DFT results

* AlSc2P3 in No. 71: GGA-PBE energy of formation -1.0 eV/atom
* NbTaLi2O6 in No. 99: GW (G₀W₀@PBEsol) calculated smallest direct gap 4.421 eV
* PbSnO2 in No. 99: LDA volume 18 Å³/atom
* NbTaN2 in No. 44: PET-MAD-S 1.6+D3(BJ) (machine-learned potential) bulk modulus 299 GPa
* Al2GaIn4P7 in No. 160: GFN1-xTB (tight binding) volume 24 Å³/atom
* Zr2LaNaO6 in No. 65: GGA-PBE (remark: doubtful) mean electron mass 0.81 m_e
* SnSi3 in No. 42, (010) biaxial strain, ε = -0.75%: r²SCAN calculated smallest direct gap 0.532 eV
* Ge3Sn in No. 164, (0001) biaxial strain, ε = +1.6%: GGA-PBE lowest optical phonon at the zone centre (negative if imaginary) 37.33 cm⁻¹
* WZrHfC in No. 187: r²SCAN lattice constant a 3.126 Å, lattice constant c 15.47 Å, density 11.81 g/cm³, mean distance to the nearest neighbour 2.412 Å, shortest distance from Zr to its first shell of neighbours 3.090 Å, longest distance from Zr to its first shell of neighbours 3.268 Å
* YGe2TaO6 in No. 225: LDA volume 14 Å³/atom
* gamma-Li3AsO4, (001) biaxial strain, ε = +1.5%: PBE0@PBE calculated band gap 6.7 eV
* H4CuO2Cl2 in C2/m: GGA-PBEsol (remark: not the ground state; doubtful) largest spin moment on one atom 0.606 μB
* monoclinic InSe in No. 12, +2.25% [010] uniaxial strain: PBE+D3 (remark: without LO-TO splitting) top optical phonon 210 cm-1; vs measured: unstrained InSe (gamma (layered), R3m): highest zone-centre phonon = 227 cm⁻¹ (Raman)
* TaNbO5 in P21/m: GGA-PBEsol lattice constant a 3.841 Å, lattice constant b 7.712 Å, lattice constant c 6.773 Å, density 6.093 g/cm³, mean distance to the nearest neighbour 1.924 Å, β of the conventional cell 106.0 °
* CuTi in No. 166: SevenNet-l3i5 (machine-learned potential) volume 15 Å³/atom; vs measured: CuTi (P4/mmm): volume = 14.08 Å³/atom (diffraction)
* TaSiGe2 in R3m: PET-MAD-S 1.6 (machine-learned potential) volume 23 Å³/atom
* Sn4S5Se3 in No. 160, uniaxially strained by -2.25% along [1-100], zero transverse strain: HSE06@PBE calculated band gap 1.2 eV; vs measured: unstrained SnS1.25Se0.75 (alloy, P-3m1): optical gap = 1.71 eV (300 K, piezoreflectance)
* Zn2MgS2Se in No. 156: PET-OMat-S+D3(BJ) (machine-learned potential) shear modulus (Hill average) 23.88 GPa, Young's modulus (Hill average) 63.85 GPa, elastic constant C11 106.3 GPa, elastic constant C12 48.03 GPa, elastic constant C13 40.74 GPa, elastic constant C33 115.0 GPa
* InNiCuAg in No. 216: GGA-PBEsol calculated band gap 0.0 eV
* Ge2BiSbS5 in No. 8: mBJ (remark: doubtful) mean electron mass 0.19 m_e
* WTaS4 in No. 187: rVV10 density of states within about 0.2 eV of the Fermi level 0.408 states/eV per atom
* Sn2SiGe3 in No. 156, +1.5% (0001) biaxial strain, out-of-plane dimension fixed: r²SCAN energy relative to the unstrained cell 5.136 meV/atom, mean in-plane stress, positive in tension 2.205 GPa
* IrMnBaAs2 in No. 119: r²SCAN density of states within about 0.2 eV of the Fermi level 0.584 states/eV per atom, spin polarisation near the Fermi level 39.87 %, largest spin moment on one atom 3.541 μB
* AuGaSSe in Cm, +1% biaxial strain in the (001) plane: rSCAN (remark: doubtful) density of states within about 0.2 eV of the Fermi level 0.095 states/eV per atom